* La₃MnGa₃Ge₂ in #189: MACE-MPA-0 (machine-learned potential) (remark: not the ground state) incompressibility 52 GPa
* Ta₄SiSe₈ in #216, (001)-oriented surface, 5.2 Å slab: r²SCAN+SOC average DOS within approximately ±0.2 eV of the Fermi level 0.519 states/eV per atom
* Li6TaNb4VCo6Al6 in P1: PET-OMat-S (machine-learned potential) volume per atom 13.4 Å^3/atom
* TaW₂Mo in #225, (110)-oriented surface, 4.5 Å slab: r²SCAN+SOC electron work function 4.58 eV
* Ba₃As₂Sb in #189: GGA-PBEsol polycrystalline shear modulus in the Voigt-Reuss-Hill approximation 15.39 GPa, Young's modulus E in the Hill approximation 40.21 GPa, elastic constant C11 55.37 GPa, elastic constant C12 30.27 GPa, elastic constant C13 23.41 GPa, elastic constant C33 49.06 GPa
* Ca4Mg in I4/m, neutral Ca vacancy, 25-atom cell: r²SCAN+D3(BJ)-ATM average DOS within approximately ±0.4 eV of the Fermi level 1.045 states/eV per atom
* LaCoAl₆ in #123, point defect Ga_Al (5-fold site), site fraction 1/24: HSE06 average DOS within approximately ±0.4 eV of the Fermi level 0.283 states/eV per atom
* K₄Ag₂SbBi in #38, neutral point defect Bi_Sb, 32-atom simulation cell, with respect to the elemental phases: PET-OMat-S (machine-learned potential) defect formation enthalpy ΔHf 0.31 eV
* SnTe₅, (100) film, ≈11-Å-thick layer: HSE06 (remark: doubtful) average DOS within approximately ±0.2 eV of the Fermi level 0.323 states/eV per atom
* KBiSeTe in R3m, Sb substituting for Se, 1 in 7: GGA-PBEsol substitutional energy 2.15 eV
* Cd3SSeTe in P63mc, O substituting for S, 1 in 6: r²SCAN computed energy gap between occupied and unoccupied states 0.141 eV
* Rb₂Cu₂TiS₄ in #132: SOGGA11 computed largest energy gap near the Fermi level 1.732 eV, computed energy gap between occupied and unoccupied states 1.732 eV; vs measured: band gap = 2.19 eV (optical absorption)
* YZrZn₂ in #123, (110)-oriented surface, 7.2 Å slab: HISS computed VBM–CBM gap 0.00 eV
* calcium metatantalate in #12, (010)-oriented surface, 7.6 Å slab: r²SCAN CBM depth below vacuum 2.48 eV
* CaZnPb in #186, (101̄0)-oriented surface, 12.2 Å slab: r²SCAN+SOC electron work function 4.15 eV
* Zn₂HfO₄ in #12, point defect Sb_Zn, site fraction 1/10: GGA-PBEsol substitutional energy 2.83 eV
* chalcopyrite ZGP, point defect Si_Zn, site fraction 1/8: r²SCAN (remark: doubtful) substitutional energy 2.19 eV
* Ba₂Mg₃AlGe₄ in #115, neutral point defect Vac_Ba, periodic cell with 30 atoms: HSE06 average DOS within approximately ±0.4 eV of the Fermi level 0.157 states/eV per atom
* Cu₂Zn₃ in #43, (100)-oriented surface, 4.3 Å slab: HSE06 electron work function 4.45 eV
* Pt₂Ge in #157, point defect Cu_Ge (site 1 of 2), site fraction 1/9: vdW-DF3-opt1 (remark: doubtful) substitutional energy 1.29 eV
* BiAlB₂O₆ in #5, point defect Zn_Al, site fraction 1/4: r²SCAN net μ_spin per cell 1 Bohr magnetons, largest atomic spin magnetic moment 0.197 Bohr magnetons
* AgS₂ in #69, sheet, 1 monolayer: HSE06+D3(BJ) CBM depth below vacuum 5.09 eV
* CsHgTlCl6 in P312: GGA-PBEsol computed VBM–CBM gap 2.11 eV
* CuSnSb in F-43m, (110) surface, 11.4 Å film: WC electron work function 4.36 eV
* GaAl₅P₃Sb₃ in #25, neutral point defect Ga_P (site 2 of 2), periodic cell with 24 atoms: HSE06 (remark: doubtful: the moment doesn't fit the electron count, so bands are partly filled on this k-mesh) computed largest energy gap near the Fermi level 0.423 eV, computed energy gap between occupied and unoccupied states 0.000 eV, net μ_spin per cell 1 Bohr magnetons, largest atomic spin magnetic moment 0.148 Bohr magnetons
* super-Cmcm indium(III) antimonide, point defect Ca_In (site 2 of 2), doped with 16.7% calcium: r²SCAN average DOS within approximately ±0.4 eV of the Fermi level 0.335 states/eV per atom
* lanthanum fluoride sulfide in #62, point defect Br_F, site fraction 1/8: DSH computed largest energy gap near the Fermi level 4.452 eV, computed energy gap between occupied and unoccupied states 4.452 eV; vs measured: undoped LaSF (P4/nmm): band gap = 2.8 eV (optical absorption edge)
* Pd6Ag5Sn in P2/m, neutral Sn-on-Ag antisite (next to 2 Ag, 8 Pd and 2 Sn), 24-atom cell, from the pure elements: SevenNet-l3i5 (machine-learned potential) defect formation enthalpy ΔHf -0.98 eV
* Mg2YNi, (001) film, about 12 Å thick (on the ordered crystal's own axes), with In for the outermost Mg: HSE06 average DOS within approximately ±0.2 eV of the Fermi level 0.565 states/eV per atom
* GeSc₂Te₄ in #119, (100)-oriented surface, 8.7 Å slab: r²SCAN VBM depth below vacuum 4.85 eV
* C15 TiCo₂ in #227: r²SCAN+rVV10 average DOS within approximately ±0.4 eV of the Fermi level 1.307 states/eV per atom
* Ca₂MgPt₄Si₃ in #115: r²SCAN unit-cell edge length a 4.206 angstrom, lattice parameter c 10.17 angstrom